Simulation summary

SrAl2O4 in C2
functional: HSE06
calculated lowest direct band-gap energy E_dir: 6.063 eV
observed: SrAl2O4 (P21): band gap = 6.5 eV